First-principles data

With DFT (r2SCAN), we obtain for Hf5N5O2 in C2/m (-1% uniaxial strain along [010]) a volume of 11.4 Å³/atom.

As measured, unstrained CuSbS2 (Pnma) has a volume of 20.70 Å³/atom (diffraction). Calculations on CuSbS2 in Pnma (+1% uniaxial strain along [001]) with RPBE yield a volume of 22.4 Å³/atom.

Calculations on GeSi3C3Sn in P3m1 (at 4.5 GPa) with rev-vdW-DF2 yield a volume of 13.6 Å³/atom.

Calculations on indium gallium aluminum phosphide (InGa2AlP4) in R3m with DFT (PBEsol) yield a volume of 21.5 Å³/atom.

Calculations on strontium aluminum niobium oxide (Sr2AlNbO6) in P4/mmm with LAK yield a volume of 12.4 Å³/atom.

With SevenNet-l3i5 (machine-learned potential), we obtain for CoNiCu intermetallic in Imm2 (+3% biaxial strain in the (100) plane) a volume of 11.4 Å³/atom.

Calculations on Cd4HgS5 in I-4m2 with DFT (PBE) yield a volume of 26.3 Å³/atom.

With r2SCAN+D3(BJ), we obtain for In3GaSbAs3 in R3m (+1% biaxial strain in the (0001) plane) a volume of 28.6 Å³/atom.

Experiment gives Ag2O (Pn-3m) a volume of 17.50 Å³/atom (diffraction). With DFT (PBE), we obtain for cubic Ag2O in Pn-3m a volume of 18.5 Å³/atom.

With DFT (PBEsol), we obtain for calcium magnesium telluride (CaMgTe2) in P3m1 (+3.6% biaxial strain in the (0001) plane) a volume of 38.6 Å³/atom.

Calculations on Te2MoO9 in P-3m1 (at 9 GPa) with DFT (PBEsol) yield a volume of 13.0 Å³/atom.

In the lab, IrPb (P63/mmc) shows a volume of 19.21 Å³/atom (diffraction). With PET-OMAD-S (machine-learned potential), we obtain for IrPb intermetallic in P6/mmm a volume of 21.1 Å³/atom.